Computed values

Crystal & Space group & System & Theory & V/N [Å3/atom] & experimental value \\
\hline
AlAsIn$_{2}$P$_{2}$ & I-4m2 & +1.6% biaxial strain in the (001) plane & GFN1-xTB (tight binding) & 25.0 & - \\
ordered In$_{0.5}$Al$_{0.5}$P & P-4m2 & - & r2SCAN meta-GGA & 23.0 & - \\
Al$_{2}$Ba$_{2}$O$_{5}$ & C2/m & - & PET-OMAD-S (machine-learned potential) & 14.0 & - \\
InLa & Cmcm & - & DFT (PBEsol) & 31.6 & - \\
GeZr & Cm & at 3 GPa & r2SCAN meta-GGA & 19.6 & - \\
MgBi2O6 & P42/mnm & +1% uniaxial strain along [001] & DFT (PBEsol) & 12.9 & - \\
Li$_{7}$Ni & Fm-3m & - & HSE06 hybrid DFT & 16.3 & - \\
Mg$_{2}$O$_{4}$Si & Cmc2$_{1}$ & +2.4% biaxial strain in the (001) plane & MS0 & 9.0 & unstrained Mg2O4Si (Pnma): volume 10.37 Å³/atom (diffraction) \\
alpha-Hf & - & +1% biaxial strain in the (10-10) plane & r2SCAN meta-GGA & 22.6 & unstrained Hf (P63/mmc): volume 22.38 Å³/atom (diffraction) \\
Y6Ge2Te3Se & C2 & - & SevenNet-l3i5 (machine-learned potential) & 27.5 & - \\
InGa3AlSb5 & R3m & +1% biaxial strain in the (0001) plane & PET-OMat-S (machine-learned potential) & 31.8 & - \\
ZnPbAsSb & Cc & - & r2SCAN+rVV10 & 29.2 & - \\
Al4PAs2Sb & R3m & +1% uniaxial strain along [0001] & DFT (PBEsol) & 23.9 & - \\
15R-SZn & - & -0.8% biaxial strain in the (0001) plane & r2SCAN meta-GGA & 19.4 & unstrained SZn (15-layer polytype, R3m): volume 19.85 Å³/atom (diffraction) \\
Bi$_{3}$Hf$_{2}$Sn & P-4m2 & - & r2SCAN meta-GGA & 25.8 & - \\
I$_{2}$K & C2/m & - & BLYP & 59.6 & - \\
La$_{2}$STe$_{2}$ & R-3m & - & PET-OMat-S+D3(BJ) (machine-learned potential) & 33.7 & - \\
rock salt CTi & - & -1% uniaxial strain along [111] & HSE06 hybrid DFT & 9.9 & unstrained CTi (Fm-3m): volume 10.13 Å³/atom (diffraction) \\
rutile HfO$_{2}$ & - & - & r2SCAN+rVV10 & 12.5 & HfO2 (P21/c): volume 11.53 Å³/atom (diffraction) \\
Ba3Mg3Pd3Zn2Cd & Cm & - & r2SCAN meta-GGA & 27.1 & - \\
Fe$_{2}$Ge$_{4}$IrRuSr$_{2}$ & C222 & - & r2SCAN meta-GGA & 18.8 & - \\
O$_{4}$SiZn$_{2}$ phase III & - & +1% biaxial strain in the (010) plane & DFT (PBEsol) & 12.5 & unstrained O4SiZn2 (R-3): volume 12.42 Å³/atom (diffraction) \\
F$_{2}$Hg & Pnma & - & PBEsol+D3(BJ) & 12.7 & F2Hg (Fm-3m): volume 14.17 Å³/atom (diffraction) \\
Al$_{2}$BiSbTe$_{4}$ & P2/m & - & DFT (PBEsol) & 27.1 & - \\
CInTaW & P-6m2 & - & rev-vdW-DF2 & 15.2 & - \\
Ge$_{3}$S$_{2}$Se$_{4}$ & P-3m1 & - & DFT-LDA & 20.6 & - \\
roquesite (CuInS$_{2}$) & - & +2% biaxial strain in the (001) plane & HSE06 hybrid DFT & 21.8 & unstrained CuInS2 (I-42d): volume 21.22 Å³/atom (diffraction) \\
MoNi$_{2}$Ti$_{3}$ & P4/mmm & - & r2SCAN+rVV10 & 14.0 & - \\
Al$_{3}$In$_{4}$P$_{7}$ & R3m & - & PBEsol+D3(BJ) & 22.9 & - \\
Ag$_{3}$HfNaSe$_{4}$ & P-43m & - & SCAN & 27.3 & - \\
AsCa$_{3}$Na$_{3}$Sb$_{2}$ & P-62m & - & rVV10 & 27.7 & - \\
MgSn2S2Se & Immm & - & PET-OMat-S (machine-learned potential) & 23.7 & - \\